DFT results

Pb2Fe2OS2F2 (I4/mmm, tetragonal), under 4 GPa pressure / DFT (PBEsol) (remark: without LO-TO splitting) / ω_max(Γ): 570 cm^-1
Sr2Ag (I4/mcm, tetragonal) / DFT (r2SCAN) (remark: without LO-TO splitting) / ω_max(Γ): 118 cm^-1
CaSnN2 (P4/nmm, tetragonal) / PET-MAD-S 1.6 (machine-learned potential) (remark: without LO-TO splitting) / ω_max(Γ): 737 cm^-1
ordered In0.5Ga0.5Se0.75Te0.25 (Cm, monoclinic), +1% equibiaxial strain in (100) / r²SCAN+D3(BJ) (remark: without LO-TO splitting) / ω_max(Γ): 280 cm^-1
LiCuGa2Se4 (I-42m, tetragonal) / hybrid DFT (HSE06) (remark: without LO-TO splitting) / ω_max(Γ): 374 cm^-1
K2Ga2GeO6 (C2/m, monoclinic), under 9 GPa pressure / DFT (r2SCAN) (remark: without LO-TO splitting) / ω_max(Γ): 651 cm^-1
delta1-MoN, [1-100]–[11-20] shear strain: +1.5% / DFT (r2SCAN) (remark: without LO-TO splitting) / ω_max(Γ): 507 cm^-1
FeZn (Pm-3m, cubic) / DFT (PBEsol) (remark: without LO-TO splitting) / ω_max(Γ): 272 cm^-1
HfTi2Ag2NiAl3 (Amm2, orthorhombic) / DFT (PBEsol) (remark: without LO-TO splitting) / ω_max(Γ): 317 cm^-1
TaZrCN (P63mc, hexagonal) / MACE-MPA-0 (machine-learned potential) (remark: without LO-TO splitting) / ω_max(Γ): 534 cm^-1
N (C2221), at 2 GPa / HSE06+D3 (remark: without LO-TO splitting) / ω_max(Γ): 2564 cm^-1 [measured: N2 (Pa-3) at ambient pressure: highest zone-centre phonon = 2328 cm⁻¹ (Raman)]
Ag2ScSn (P4/mmm, tetragonal) / DFT (LDA) (remark: without LO-TO splitting) / ω_max(Γ): 234 cm^-1